DFT results

rhombohedral Sn₂AgSb in R3m, No. 160 by r²SCAN+SOC (remark: doubtful: it includes the strain energy of another functional's geometry) -> formation energy 0.2 eV per atom
zinc-blende MgSe in F-43m, -1.2% biaxial strain in the (111) plane by r²SCAN -> lattice constant a 5.918 Å, density 3.311 g/cm³, mean distance to the nearest neighbour 2.560 Å, shortest distance from Se to its first shell of neighbours 2.560 Å, longest distance from Se to its first shell of neighbours 2.571 Å, strain normal to the (111) plane 0.919 % [measured: unstrained MgSe (rock salt, Fm-3m): density 4.2 g/cm³]
rhombohedral Ga₇P₃As₄ in R3m, No. 160 by r²SCAN -> lowest optical phonon at the zone centre (negative if imaginary) 39.71 cm⁻¹, mean lattice thermal conductivity at 300 K 31.65 W/(m K), lattice thermal conductivity across the c axis at 300 K 36.04 W/(m K), lattice thermal conductivity along the c axis at 300 K 22.86 W/(m K), mean lattice thermal conductivity at 300 K with a single isotope of each element 32.52 W/(m K)
cubic CsCdCl3 in Pm-3m by CHGNet 0.3.0 (machine-learned potential) -> volume 31 Å³ per atom [measured: volume 28.12 Å³/atom (diffraction)]